Calculated properties

crystal	space group	case	expt.	theory	remark	calculated smallest direct gap [eV]
GaVO4	Cmmm	-	-	PBE	-	0.453
V2Se8I	I422	-1.5% uniaxial strain along [110]	-	RPBE	doubtful: the gap is so narrow that the bands may be crossed or inverted	0.088
lithium iodide (LiI)	P63mc	-0.75% biaxial strain in the (0001) plane	LiI (P63mc): optical gap 6.12 eV (film, exciton spectrum)	HSE03	-	5.296
GeSb2Se4	-	two-dimensional crystal	-	optB86b-vdW	doubtful: the gap is so narrow that the bands may be crossed or inverted	0.409
Sn2GeSiO8	Cmmm	-1.5% biaxial strain in the (010) plane	-	PBE	-	1.670
CdHg2ZnTe4	Pmm2	-2.4% uniaxial strain along [001]	-	LAK	-	0.490
zirconium silicate (ZrSiO4)	Pmmm	at 5 GPa	-	PBEsol	-	1.466
B6N5P	Cm	+2.4% biaxial strain in the (001) plane, other dimensions held	-	HSE06@PBE	-	3.172
sulfur (S)	P3121	-	-	LDA	-	2.027
bismuth antimonate (BiSbO4)	Cmmm	-	-	RPBE+D3	-	1.701
La2LuAlO6	C2/m	-3.6% uniaxial strain along [010]	-	PBE0@PBE	-	6.763
ordered W0.25Mo0.75S2	Pmm2	-	-	GW (G0W0@PBE)	-	2.010
ordered SnS0.5Se0.5	-	two-dimensional crystal	-	PBEsol	-	1.248
GeSSe	Cc	-2% uniaxial strain along [001]	-	HSE06	-	2.901
YScGaN3	P3m1	-	-	HSE06	-	2.955
MgCd2ZnTe4	Pm	at 3 GPa	-	PBE0@PBE	-	2.678
matlockite-type BaFI	P4/nmm	-	-	HSE06@PBE	-	5.004
BiSbS3	-	two-dimensional crystal	-	PBEsol	-	1.198
ordered Sn0.5Ge0.5S	Pmn21	-	-	GW (G0W0@PBE)	-	1.480
hexagonal boron nitride	-	+1.2% biaxial strain in the (0001) plane	BN (hexagonal (layered), P63/mmc): smallest direct gap 6.42 eV (film, 300 K, photocurrent excitation spectroscopy)	HSE06@PBE	-	4.743
ordered Sn0.25Si0.75C	P-43m	-	-	HSE06@PBE	-	2.536
In3ScO6	R3	-	-	PBE	-	2.165
aluminum arsenate (AlAsO4)	P3121	on the lattice of AlPO4	-	HSE06@PBE	-	6.136
InGaAl2P4	P3m1	-	-	PBEsol	-	1.071